Within DFT-PBEsol, CuRh3 (space group Pmmm) is found to have a volume of 13 Å3/atom.
Within DFT-PBE, wurtzite CdSe (space group P63mc) (remark: without LO-TO splitting) is found to have a highest-frequency Γ mode without LO–TO splitting of 175 cm⁻¹.
Within EAM (force field), FePtAuNi (space group Pmmm) (remark: not the ground state) is found to have a modulus of rigidity (Hill average) of 49.79 GPa, a Young's modulus (Voigt–Reuss–Hill average) of 136.8 GPa, a Poisson's ratio (Hill) of 0.374, a longitudinal sound velocity vl (polycrystalline) of 3.967 km/s, a S-wave velocity of the polycrystalline material of 1.778 km/s and a Debye temperature derived from elastic moduli of 251.7 K.
An atomically thin sheet of GeS was studied in DFT-PBE, where its E_vac − E_VBM equals 5.1 eV.
Within PET-MAD-S 1.6 (machine-learned potential), LiRbF2 (space group C2/c) is found to have a volume of 16 Å3/atom. When it is measured, the volume is 15.92 Å³/atom (diffraction).
Within DFT-PBE, AlCoMnNb (space group F-43m) is found to have a wavenumber of the lowest-lying optical phonon at the Brillouin zone centre (negative if imaginary) of 216.1 cm⁻¹.
AlGaIn2O6 (space group Cm) (-3% biaxial strain in the (001) plane) was studied in DFT-PBEsol, where its volume equals 11 Å3/atom.
Within DFT (r2SCAN), Cu2Sc (space group I4/mmm) is found to have a density ρ of 6.390 g/cm3, a mean nearest-neighbour distance of 2.658 Å, a lattice parameter along the a axis of 3.273 Å, a c of 8.347 Å and a mean distance between the scandium site and the 14 closest atoms of 2.887 Å.
Within DFT (r2SCAN), D022 Al3Ti (space group I4/mmm) (-1.6% uniaxial strain along [110]) is found to have an average DOS within approximately ±0.2 eV of the Fermi level of 0.390 states/eV per atom, an average band velocity magnitude at EF of 5.135 10⁵ m/s, an E_strain of 3.778 meV per atom and a σ (uniaxial, tension positive) of -4.835 GPa.
hexagonal CaH2 was studied in DFT (r2SCAN), where its density ρ equals 2.090 g/cm3, its mean nearest-neighbour distance equals 2.322 Å, its lattice parameter along the a axis equals 3.806 Å, its c equals 5.333 Å and its shortest Ca nearest-neighbor distance equals 2.197 Å. When CaH2 (Pnma) is measured, the density is 1.9 g/cm³ (298 K).
Within DFT-PBE, In2Ni9Pr (space group P4/mbm) is found to have a volume of 14 Å3/atom.
Bi (space group P4/nmm) was studied in PW91 (remark: doubtful), where its volume equals 35 Å3/atom. Measurements on Bi (R-3m) find a volume of 35.38 Å³/atom (diffraction).
Within DFT-PBEsol, CrZn2Te3 (space group Imm2) (at 1.5 GPa) is found to have an average DOS within approximately ±0.2 eV of the Fermi level of 0.394 states/eV per atom, a spin polarization near the Fermi level of 100 % and a maximum site-projected spin moment of 4.148 μ_B.
Within TPSS, Sr2TiSnO6 (space group P4/mmm) (remark: doubtful) is found to have a conduction-band effective mass of 1.88 m_e.
Within DFT (r2SCAN), PtTi2Ba4O10 (space group Cmce) (+3% uniaxial strain along [010]) is found to have an E_strain of 4.603 meV per atom and a σ (uniaxial, tension positive) of 3.174 GPa.
LiCo3C (space group Pm-3m) (spins ferromagnetic) was studied in DFT-PBE, where its formation energy from the elements equals 0.1 eV/atom.
Within DFT (r2SCAN), Sn3ZnSr2O9 (space group P4/mmm) (at 4.5 GPa) is found to have a volume of 13 Å3/atom.
SnPtSe4 (space group P-3m1) (on the lattice of VPtSe4) was studied in PBE+D3(BJ), where its average DOS within approximately ±0.2 eV of the Fermi level equals 0.207 states/eV per atom.
Within DFT (LDA), SnSiO4 (space group Cmmm) is found to have a static dielectric constant of 12.
Within DFT-PBEsol, ZrHfBa2O6 (space group P4/mmm) (-0.5% uniaxial strain along [110]) is found to have a wavenumber of the lowest-lying optical phonon at the Brillouin zone centre (negative if imaginary) of 78.97 cm⁻¹, a relative permittivity εr (electronic contribution, averaged over directions) of 4.830 and a static refractive index n(0) averaged over directions of 2.198.
MoW3GeSi7 (space group I4mm) (+3% biaxial strain in the (110) plane) was studied in SevenNet-0 (machine-learned potential), where its E_strain equals 20.75 meV per atom and its average of the two in-plane principal stresses (tension taken as positive) equals 7.707 GPa.
Pt4GeSi3 (space group Pm) was studied in MACE-MPA-0 (machine-learned potential), where its volume equals 16 Å3/atom.
Within LDA (VWN), LiCuBi (space group F-43m) is found to have an average DOS within approximately ±0.2 eV of the Fermi level of 0.447 states/eV per atom and an average band velocity magnitude at EF of 7.439 10⁵ m/s.
Zr3HfO8 (space group Amm2) (+1% biaxial strain in the (010) plane, other dimensions held) was studied in DFT (r2SCAN), where its mean nearest-neighbour distance equals 2.068 Å, its minimum first-shell distance around O equals 2.055 Å and its largest O–ligand distance in the first coordination shell equals 2.643 Å.